Simulation summary

According to r²SCAN, Ca₂AuBi (Fm3̄m) (remark: without LO-TO splitting) has a highest zone-center phonon frequency of 172 cm⁻¹.
At the PBEsol level, Ba3Lu4O9 (R3) (+2.4% biaxial strain in the (10-10) plane) (remark: without LO-TO splitting) shows a highest zone-center phonon frequency of 642 cm⁻¹.
At the HSE06+D3(BJ) level, In3GaSe2S2 (R3m) (+2% biaxial strain in the (0001) plane) (remark: without LO-TO splitting) shows a highest zone-center phonon frequency of 289 cm⁻¹.
According to PBEsol, scrutinyite (PbO₂) (-0.5% [100] uniaxial strain) (remark: without LO-TO splitting) has a highest zone-center phonon frequency of 599 cm⁻¹. Experiment gives unstrained PbO2 (P42/mnm) a highest zone-centre phonon of 653 cm⁻¹ (Raman).
According to HSE06, TaPd (P4/nmm) (-3% biaxial strain in the (001) plane) (remark: without LO-TO splitting) has a highest zone-center phonon frequency of 218 cm⁻¹.
At the MACE-MPA-0 (machine-learned potential) level, ScHfIrPd (F-43m) (remark: without LO-TO splitting) shows a highest zone-center phonon frequency of 216 cm⁻¹.
According to PBEsol, BaMg2N2 (P-3m1) (at 12 GPa) (remark: without LO-TO splitting) has a highest zone-center phonon frequency of 527 cm⁻¹.
According to r²SCAN, Mg₃Zn₄S₅Se₂ (R3m) (remark: without LO-TO splitting) has a highest zone-center phonon frequency of 403 cm⁻¹.
At the PBEsol level, Cu₂SiS₃ (Imm2) (remark: without LO-TO splitting) shows a highest zone-center phonon frequency of 546 cm⁻¹.
At the r²SCAN level, RuPSe (P2₁/c) (under 6 GPa) (remark: without LO-TO splitting) shows a highest zone-center phonon frequency of 404 cm⁻¹.
At the PBEsol level, Nb₂Pd (I4/mcm) (-0.8% equibiaxial strain in (001)) (remark: without LO-TO splitting) shows a highest zone-center phonon frequency of 302 cm⁻¹.
According to PBEsol, Ti4PdInC2 (P-6m2) (remark: without LO-TO splitting) has a highest zone-center phonon frequency of 642 cm⁻¹.
At the PBEsol level, CuGePAs (R3m) (remark: without LO-TO splitting) shows a highest zone-center phonon frequency of 358 cm⁻¹.
According to r²SCAN, Cs₃La₃S₃Te₂Se (Cm) (remark: without LO-TO splitting) has a highest zone-center phonon frequency of 210 cm⁻¹.
At the rVV10 level, Be₄Te₃O (P4̄3m) (remark: without LO-TO splitting) shows a highest zone-center phonon frequency of 546 cm⁻¹.
According to HSE06, YCuSe2 (P3m1) (remark: without LO-TO splitting) has a highest zone-center phonon frequency of 220 cm⁻¹.
At the r²SCAN level, ordered Cd₀.₆₂₅Hg₀.₃₇₅S (P3m1) (-3% equibiaxial strain in (0001)) (remark: without LO-TO splitting) shows a highest zone-center phonon frequency of 308 cm⁻¹.
At the PET-OMat-S+D3(BJ) (machine-learned potential) level, ZrSn2S3Se3 (P3m1) (+1% biaxial strain in the (0001) plane, other dimensions held) (remark: without LO-TO splitting) shows a highest zone-center phonon frequency of 315 cm⁻¹.
At the r²SCAN+D3(BJ) level, ordered AlSe₀.₅S₀.₅ (P3m1) (remark: without LO-TO splitting) shows a highest zone-center phonon frequency of 483 cm⁻¹.
At the HISS level, SrZnSeO5 (C2/c) (on the lattice of SrZnTeO5) (remark: without LO-TO splitting) shows a highest zone-center phonon frequency of 729 cm⁻¹.
According to MACE-MPA-0 (machine-learned potential), RbLiMgO₂ (C2/m) (remark: without LO-TO splitting) has a highest zone-center phonon frequency of 569 cm⁻¹.
According to r²SCAN+D3(BJ), MoW₂N₆ (C222) (under 1 GPa) (remark: without LO-TO splitting) has a highest zone-center phonon frequency of 1208 cm⁻¹.
According to MACE-MPA-0 (machine-learned potential), Pb₃CdSe₃Te (R3m) (remark: without LO-TO splitting) has a highest zone-center phonon frequency of 165 cm⁻¹.
At the r²SCAN level, Zn₂ZrO₄ (Imma) (remark: without LO-TO splitting) shows a highest zone-center phonon frequency of 668 cm⁻¹.
According to HSE06, Sr₄SiGeO₈ (F222) (under +0.75% shear between [100] and [001]) (remark: without LO-TO splitting) has a highest zone-center phonon frequency of 889 cm⁻¹.
At the HSE06 level, PdZn₂ (P3̄m1) (remark: without LO-TO splitting) shows a highest zone-center phonon frequency of 195 cm⁻¹.
At the PBEsol level, TaSi₄C₅ (Cm) (remark: without LO-TO splitting) shows a highest zone-center phonon frequency of 1040 cm⁻¹.
At the r²SCAN+rVV10 level, CrGa₂Se₄ (P3̄m1) (fixed CrGa₂S₄ cell) (remark: without LO-TO splitting) shows a highest zone-center phonon frequency of 314 cm⁻¹.
At the PBEsol level, PtN2 (Pa-3) (-1.5% uniaxial strain along [001]) (remark: without LO-TO splitting) shows a highest zone-center phonon frequency of 927 cm⁻¹. Experimentally, unstrained PtN2 (Pa-3) has a highest zone-centre phonon of 891 cm⁻¹ (Raman).
According to PBEsol, BaCaBO3F (P-6) (remark: without LO-TO splitting) has a highest zone-center phonon frequency of 1238 cm⁻¹.
According to PET-OMat-S (machine-learned potential), In₄AlP₃Sb₂ (Imm2) (fixed In₄AlAs₃Sb₂ cell) (remark: without LO-TO splitting) has a highest zone-center phonon frequency of 325 cm⁻¹.
At the PET-OMAD-S (machine-learned potential) level, CaZnGa2Al (I-4m2) (+1.5% biaxial strain in the (001) plane) (remark: without LO-TO splitting) shows a highest zone-center phonon frequency of 259 cm⁻¹.